compound  space group  system  functional  atomic volume [Å³ per atom]  measured
orthorhombic SiGe  Imm2  -0.75% (100) biaxial strain  PET-OMAD-S (machine-learned potential)  21.0  -
tetragonal Hg2InVAs4  I-4  -  PBE  27.4  -
monoclinic Ge3SiO8  C2/m  -  PET-OMAD-S (machine-learned potential)  9.0  -
Ta2O5  Cmmm  +1% biaxial strain in the (001) plane  PET-OMat-S+D3(BJ) (machine-learned potential)  14.3  unstrained Ta2O5 (Pmmm): volume = 12.73 Å³/atom (diffraction)